Computed values

rhombohedral nickel(II) selenide, Se_Ni×, 30-atom cell by DFT (PBEsol) → mean outward NN displacement Δr around the defect 0.142 Å, maximum atomic displacement in the host lattice 0.245 Å
ferroelectric lithium metatantalate by MACE-MPA-0+D3(BJ) (machine-learned potential) → isotropic shear modulus μ (Hill approximation) 89.64 GPa, VRH-averaged elastic modulus E 218.1 GPa, C11 234.8 GPa, C12 54.32 GPa, C13 81.78 GPa, C33 252.0 GPa [experimental value: shear modulus = 92.02 GPa (trigonal, 298 K, Hill average of measured adiabatic single-crystal elastic constants), Young's modulus = 200 GPa (approximate value), C11 = 228 GPa (single crystal, 298 K, constant electric field), C12 = 47 GPa (trigonal, single crystal, constant electric field), C13 = 80 GPa (trigonal, single crystal, constant electric field), C33 = 275 GPa (single crystal, 298 K, constant field)]
InCd₃ in Pm3̄m by r2SCAN+D3(BJ)-ATM → volume per atom 22.3 Å³ per atom
Si₆Ge₃CSn₂ in Cm by r2SCAN meta-GGA → heat of formation 0.27 eV/atom
AlInCTe in R3m, V_In×, 28-atom cell, from the pure elements by DFT (PBEsol) → E_form 4.25 eV
SnTiHf₂O₈ in Immm, Ti_Hf×, 24-atom cell by DFT (PBEsol) → theoretical largest energy gap near the Fermi level 1.721 eV, theoretical E_gap (HOMO-LUMO) 1.721 eV
AlIn₂Sb₃ in I4̄m2, (100)-oriented surface, 6.9 Å film by DFT-LDA → conduction band minimum below the vacuum level 4.57 eV
O3-TiNaO₂, V_Ti×, 28-atom cell by DFT (PBE) → mean outward NN displacement Δr around the defect 0.192 Å, maximum atomic displacement in the host lattice 0.216 Å
α-germanium monotelluride in R3m by r2SCAN meta-GGA → lattice parameter a 4.187 Å, c 11.03 Å [experimental value: a = 4.165, c = 10.67 Å (rhombohedral distorted rocksalt, 309 K, hexagonal setting, neutron powder diffraction)]
ordered Si₀.₃₇₅Ge₀.₆₂₅ in Cm by r2SCAN meta-GGA → Si–neighbour distance averaged over the 4 closest atoms 2.395 Å, Ge–neighbour distance averaged over the 4 closest atoms 2.431 Å
Re₂W₂S₄TeSe₃ in Pm by PBE+D3(BJ) → ρ 8.999 g cm⁻³, mean nearest-neighbor separation 2.448 Å, lattice parameter a 5.614 Å, lattice constant b 3.218 Å, c 12.59 Å, lattice parameter β (conventional cell) 90.30 degrees
2H-tungsten telluride in P6₃/mmc by HSE06@PBE → theoretical E_gap 1.26 eV [experimental value: WTe2 (1T' monolayer, Pmn21): band gap = 0.06 eV (monolayer, film, ARPES)]
PtSnS₂Se₂ in Pm, P_Se (next to 1 Pt and 2 Sn), 1 in 8 by r2SCAN+D3(BJ) → lattice parameter a 5.412 Å, lattice constant b 3.710 Å, c 6.402 Å, average bond length at the dopant site (3 nearest neighbors) 2.499 Å, per-atom volume change ΔV/V0 -3.572 %
AgCd2AlTe4 in Pmm2, Bi substituting for Te (next to 1 Ag, 1 Al and 2 Cd), 1 in 16 by r2SCAN meta-GGA (remark: doubtful) → D(E) averaged from about 0.4 eV below to about 0.4 eV above EF 0.130 states/eV per atom
KSbF6 in P42/mcm by SevenNet-0 (machine-learned potential) → volume per atom 17.6 Å³ per atom
hexagonal rhenium diboride in P6₃/mmc, (101̄0)-oriented surface, 5.0 Å film by DFT (PBEsol) → D(E) averaged from about 0.2 eV below to about 0.2 eV above EF 0.357 states/eV per atom
AgCuF4 in P21/c, (001) surface, 5.7 Å film by DFT (PBE) → conduction band minimum below the vacuum level 6.90 eV
2H-tungsten disulphide, Ga_W, under +4.5% of biaxial strain in the (0001) plane, 1 in 8 by HSE06 hybrid DFT (remark: doubtful) → theoretical largest energy gap near the Fermi level 0.212 eV, total spin moment ms of the cell 0.500 μB, maximum site-projected spin moment 0.128 μB [experimental value: undoped WS2 (2H, P63/mmc): band gap = 1.35 eV (single crystal, 300 K, indirect, optical absorption)]
CoFeB₂ in Pmn2₁, (100)-oriented surface, 6.0 Å film by DFT (PBEsol) → workfunction 5.15 eV
Cu3Al2 in C2/m, (001) surface, 4.2 Å film by DFT (PBEsol) → surface energy σ 1.69 J m⁻²
tin tetrafluoride in I4/mmm, O_F (1-fold site), under +0.8% of biaxial strain in the (001) plane, 25% O by HSE06+D3(BJ) → theoretical E_gap (HOMO-LUMO) 0.000 eV, total spin moment ms of the cell 1 μB
ordered Ga₀.₅Al₀.₅Sb in Cm, Hg_Al, under -1.5% of biaxial strain in the (11-20) plane, 1 in 8 by DFT (PBE) → lattice parameter a 7.487 Å, lattice constant b 4.448 Å, c 7.114 Å, average bond length at the dopant site (4 nearest neighbors) 2.774 Å, per-atom volume change ΔV/V0 0.325 %
3R-molybdenum(IV) sulfide in R3m, two-dimensional crystal, 2 layers by optB86b-vdW (remark: doubtful) → conduction band minimum below the vacuum level 4.39 eV [experimental value: MoS2 (P63/mmc): electron affinity = 4 eV]
silver(I) nitrite in Imm2, two-dimensional crystal, 1 layer by r2SCAN+D3(BJ) → IP 6.46 eV